Calculated properties

At the PBE+U level, CsMg2O10V3 (space group P4/mmm) shows an energy of formation of -2.33 eV per atom.
At the MACE-MPA-0+D3(BJ) (machine-learned potential) level, Hg3S2Se (space group C2) shows an energy of formation of -0.21 eV per atom.
According to DFT-r2SCAN, Al2CaO6Ti (space group R32) has an energy of formation of -3.20 eV per atom.
According to PET-OMat-S (machine-learned potential), HfPtS4 (space group P2/m) (remark: doubtful: it includes the strain energy of another functional's geometry) has an energy of formation of -0.88 eV per atom.
At the PET-OMat-S (machine-learned potential) level, LiMg (space group P-6m2) shows an energy of formation of -0.04 eV per atom.
According to PBE+U, CaMn4Nd3O12 (space group Pm) has an energy of formation of -2.87 eV per atom.
According to rVV10, an ultrathin sheet of MoSe2Te2Ti (remark: doubtful: it includes the strain energy of another functional's geometry) has an energy of formation of -0.38 eV per atom.
At the AM05 level, Mo5N8W3 (space group Pmm2) (ordered Pmm2 structure with 31% unlike-atom pairs) (remark: doubtful: it includes the strain energy of another functional's geometry) shows an energy of formation of -0.68 eV per atom.
According to PET-OMat-S (machine-learned potential), CGe4HfSi4 (space group R3m) (remark: doubtful: it includes the strain energy of another functional's geometry) has an energy of formation of 0.26 eV per atom.
At the MACE-MPA-0 (machine-learned potential) level, HgMgS3Zn (space group P3m1) shows an energy of formation of -0.76 eV per atom.
According to DFT-PBE, BrCl4Li5 (space group I4/mmm) has an energy of formation of -1.87 eV per atom.
In the lab, Mn2Nb (P63/mmc) shows a formation enthalpy of -45.2 kJ/mol (at 298 K, by drop calorimetry). At the DFT-PBEsol level, Mn2Nb (space group P6_3/mmc) shows an energy of formation of -0.20 eV per atom.
According to PBE+U, Mg2MnO4 (space group Pbam) has an energy of formation of -2.56 eV per atom.
According to DFT-PBEsol, AgInSTe (space group I212121) has an energy of formation of -0.30 eV per atom.
Experiment gives NiPt (P4/mmm) a formation enthalpy of -19 kJ/mol (298 K, calorimetry). At the DFT-PBEsol level, NiPt (space group P-6m2) shows an energy of formation of -0.01 eV per atom.
When GeSe2 (phase not stated) is measured, the formation enthalpy is -93.2 kJ/mol, or -0.322 eV/atom (single crystal, 298.15 K, mean of two discrepant calorimetric methods, uncertainty 12 kJ/mol, fluorine combustion). According to PET-OMAD-S (machine-learned potential), GeSe2 (space group P-3m1) (remark: doubtful: it includes the strain energy of another functional's geometry) has an energy of formation of -0.16 eV per atom.
At the MACE-MPA-0 (machine-learned potential) level, CaGe2S5Si (space group Cm) shows an energy of formation of -0.61 eV per atom.
As measured, AsMn (P63/mmc) has a formation enthalpy of -13.7 kcal/mol (298 K). At the DFT-r2SCAN level, alpha-AsMn (space group P6_3/mmc) (remark: doubtful: it includes the strain energy of another functional's geometry) shows an energy of formation of -0.44 eV per atom.
At the DFT-r2SCAN level, Al3N2P (space group P3m1) (remark: doubtful: it includes the strain energy of another functional's geometry) shows an energy of formation of -1.03 eV per atom.
According to WC, MoN2Zr (space group P-6m2) has an energy of formation of -1.26 eV per atom.
At the PBEsol+D3(BJ) level, BrSbZn2 (space group R3m) (remark: doubtful: it includes the strain energy of another functional's geometry) shows an energy of formation of -0.15 eV per atom.
In the lab, B2Ta (P6/mmm) shows a formation enthalpy of -209.3 kJ/mol (298 K). At the DFT-PBEsol level, hexagonal B2Ta shows an energy of formation of -0.71 eV per atom.
At the PBE+D3 level, Ag3In3SbSn (space group Pmm2) (remark: doubtful: it includes the strain energy of another functional's geometry) shows an energy of formation of 0.05 eV per atom.
According to MACE-MPA-0 (machine-learned potential), LiNaNb2O6 (space group Cmmm) has an energy of formation of -2.55 eV per atom.